We ran optB88-vdW on LiBa2CuO4 (space group P4/mmm, No. 123) and found that its formation energy is -2.20 eV/atom.
When Ni2Cu2Sn (space group I4mm, No. 107) is calculated with HSE06, the formation energy is 0.08 eV/atom.
We ran r2SCAN+rVV10 on Na2Mg2SbBi (space group P4mm) (remark: doubtful: it includes the strain energy of another functional's geometry) and found that its formation energy is -0.57 eV/atom.
When ScSbO4 (space group P21/c) is calculated with WC (remark: doubtful: it includes the strain energy of another functional's geometry), the formation energy is -2.42 eV/atom.
When La2CaNi2 (space group Cmmm, No. 65) is calculated with PBEsol, the formation energy is -0.23 eV/atom.
When Mg5CdZn2O8 (space group P4/mmm, No. 123) is calculated with MACE-MPA-0 (machine-learned potential), the formation energy is -2.23 eV/atom.
When ScRh3 (Pm-3m) is measured, the formation enthalpy is -206.8 kJ/mol (powder, direct synthesis calorimetry). We ran r2SCAN+SOC on L12 ScRh3 and found that its formation energy is -0.65 eV/atom.
We ran PBEsol on AgCd2GaS4 (space group I-42m, No. 121) and found that its formation energy is -0.57 eV/atom.
We ran PBEsol on Zn3BN3 (space group P4/mmm, No. 123) and found that its formation energy is -0.04 eV/atom.
We ran PBEsol on Ga3SeS (space group P2/m, No. 10) and found that its formation energy is -0.35 eV/atom.
We ran BLYP on BaAuInGe2 (space group I-4m2, No. 119) (remark: doubtful: it includes the strain energy of another functional's geometry) and found that its formation energy is -0.34 eV/atom.
When YTiF6 (space group Fm-3m) is calculated with LDA, the formation energy is -3.89 eV/atom.
When ordered Sc0.5Ga0.5N (space group P4mm, No. 99) is calculated with PET-OMat-S (machine-learned potential), the formation energy is -0.96 eV/atom.
We ran PBEsol on MgPt2In (space group Pmm2, No. 25) and found that its formation energy is -0.63 eV/atom.
When Mg4Zn4Se3S5 (space group P1, No. 1) is calculated with PBEsol, the formation energy is -1.05 eV/atom.
We ran r2SCAN on Ag2Al2SSe3 (space group C2) and found that its formation energy is -0.79 eV/atom.
When BaCaAu2P2 (space group P-3m1) is calculated with HSE06, the formation energy is -0.96 eV/atom.
We ran AM05 on Cs4Sr4AsPBi2 (space group I4mm) (remark: doubtful: it includes the strain energy of another functional's geometry) and found that its formation energy is -0.70 eV/atom.
When CaIr2As2 (space group I4/mmm) is calculated with HSE06, the formation energy is -0.68 eV/atom.
When CaYZn2Ga4 (space group Amm2) is calculated with r2SCAN+SOC, the formation energy is -0.46 eV/atom.
We ran r2SCAN on SrCaSc2P2O2 (space group Pm) and found that its formation energy is -2.33 eV/atom.
When LiAuMoSe4 (space group I-4) is calculated with MACE-MPA-0 (machine-learned potential), the formation energy is -0.39 eV/atom.
We ran LDA on Mo3Rh2Pt (space group P4/mmm) (remark: doubtful: it includes the strain energy of another functional's geometry) and found that its formation energy is -0.23 eV/atom.
We ran LDA on In4Al2PAs5 (space group P3m1, No. 156) and found that its formation energy is -0.27 eV/atom.
We ran r2SCAN on PdInSn (space group F-43m) and found that its formation energy is -0.44 eV/atom.
When ordered Mg0.875Zn0.125 (space group Fm-3m, No. 225) is calculated with LDA, the formation energy is 0.04 eV/atom.
We ran HSE06 on BaZnGa2Mg (space group I-4m2, No. 119) (remark: doubtful: it includes the strain energy of another functional's geometry) and found that its formation energy is -0.34 eV/atom.
When IrGa2 (space group Fm-3m) is calculated with optB88-vdW, the formation energy is -0.29 eV/atom.
We ran r2SCAN on Ag3PSe4 (space group P-43m) and found that its formation energy is -0.10 eV/atom.
We ran SevenNet-0 (machine-learned potential) on MgSc2ZrO6 (space group R3, No. 146) and found that its formation energy is -3.32 eV/atom.
We ran PET-OMat-S (machine-learned potential) on Ti3RePt2 (space group P4/mmm) and found that its formation energy is -0.75 eV/atom.
We ran RPA@r2SCAN on KCuTe (space group P-6m2) and found that its formation energy is -0.74 eV/atom.